CsO [Cmce]
functional: PET-MAD-S 1.6 (machine-learned potential)
V/N: 26.2 Å³/atom
lab value: CsO (Immm): volume 26.11 Å³/atom (diffraction)

In3 Ni2 Zr1 [P6/mmm]
functional: LDA
V/N: 17.4 Å³/atom

Ag1 Ga1 Se4 Zn2 [I-42m]
functional: Hartree-Fock
V/N: 26.4 Å³/atom

In2 S3 Y1 [P-3m1]
functional: HSE06
V/N: 24.7 Å³/atom

C5 Sn3 [R3m]
functional: SevenNet-l3i5 (machine-learned potential)
V/N: 13.8 Å³/atom

N2 Se1 Zr2 [P63/mmc], pressure: 12 GPa
functional: LDA
V/N: 13.8 Å³/atom

Al3 As1 P2 [Imm2]
functional: PBEsol
V/N: 21.3 Å³/atom

Y6BiO12 [R-3]
functional: SG4
V/N: 13.7 Å³/atom